DFT results

Compound; Space group; System; Method; Calculated direct band gap [eV]; experiment
BST 50/50; Fm3̄m; [001], [110] shear strain component = +2.25%; PBEsol; 1.684; BaSrTi2O6 (alloy, Pm-3m): smallest direct gap 3.96 eV (film, optical transmittance)
HfZrSn2S8; C2/m; +1% uniaxial strain along [010], other dimensions held; HSE06@PBE; 1.127; -